formula & symmetry & system & theory & result & observed \\
\hline
InLiMgO6Te & R3, rhombohedral & - & r²SCAN & incompressibility 146 GPa & - \\
Ca4Cr3VO16 & C222 & - & r2SCAN+U & incompressibility 79 GPa & - \\
As2S9 & R32, rhombohedral & - & r²SCAN & mass per unit volume 1.79 g/cm3; energy above the convex hull of competing phases 45 meV atom⁻¹; cohesive energy (E_coh) 2.97 eV atom⁻¹ & - \\
AgBa2F2NaTe2 & P-4m2, tetragonal & - & HSE & atomic volume 26 Å³ per atom & - \\
Co6O7 & R-3m, rhombohedral & - & r2SCAN+U+rVV10 & mass per unit volume 6.31 g/cm3; energy above the convex hull of competing phases 192 meV atom⁻¹ & - \\
BaO7Pb2Ti2 & Imm2, orthorhombic & - & r²SCAN & atomic volume 14 Å³ per atom & - \\
O11TaTi3V & P21/m, monoclinic & - & r2SCAN+rVV10 & ΔH_f -3.1 eV atom⁻¹ & - \\
As6KTi5 & R-3m, rhombohedral & - & r²SCAN & mass per unit volume 5.18 g/cm3; energy above the convex hull of competing phases 45 meV atom⁻¹; cohesive energy (E_coh) 4.39 eV atom⁻¹; Fermi-level density of states 0.63 per eV per atom & - \\
BaO7Sn2Sr2 & P42/mnm, tetragonal & carriers: electrons & HSE & smallest principal electron effective mass (HSE06) 0.32 mₑ; HSE06 electron effective mass along the heaviest direction 0.59 mₑ; assured electron density-of-states effective mass (HSE06) 0.38 mₑ; n-type Fermi surface complexity factor N_v*K* from HSE06 1; assured electron Fermi-surface complexity factor N_v*K* at the HSE06 level 1; smallest HSE06 direct gap between the first and second conduction bands near the band edge 0.11 eV & - \\
BaBi2Mn2 & P-3m1, trigonal & - & HSE & calculated band gap E_g 0.8 eV & - \\
AlPtSc & P63/mmc, hexagonal & - & r²SCAN & calculated band gap E_g 0.0 eV & - \\
half-Heusler GeIrNb & F-43m, cubic & - & r²SCAN & atomic volume 18 Å³ per atom & GeIrNb (Pnma): volume 15.52 Å³/atom (diffraction) \\